Calculated properties

ThRh3 [Pm-3m] by optB86b-vdW => formation energy -0.70 eV per atom; vs lab value: formation enthalpy -241 kJ/mol (high-temperature direct synthesis calorimetry)
zircon-type scandium phosphate [I4$_{1}$/amd, no. 141] by vdW-DF3-opt2 (remark: without LO-TO splitting) => highest zone-center phonon 1049 cm⁻¹
orthorhombic Sr$_{2}$(VO)$_{3}$(SeO$_{3}$)$_{5}$ [Pnma, no. 62] by RPBE (remark: it relaxed far from the starting structure) => spin moment of V 0.68 μB
olivine lithium manganese phosphate by LDA (remark: in its own antiferromagnetic order) => magnetic moment 0.00 μB per atom